Computed values

formula, symmetry, theory, computed VBM–CBM gap [eV], measured
MgGa2Se4 (magnesium gallium selenide), "P-42m, No. 111", HSE06 hybrid DFT, 2.29, "MgGa2Se4 (defect chalcopyrite-like, tetragonal, I-4): band gap 2.96 eV (powder, 300 K, UV-Vis-NIR diffuse reflectance)"
CaMg(TeO3)2, C2/c, HSE06 hybrid DFT, 4.41, -
Au-Zn compound Au2Zn3, "P-3m1, No. 164", r2SCAN meta-GGA, 0.00, -
Ag5BiF8 (silver bismuth fluoride), "I-4, No. 82", HSE06 hybrid DFT, 3.41, -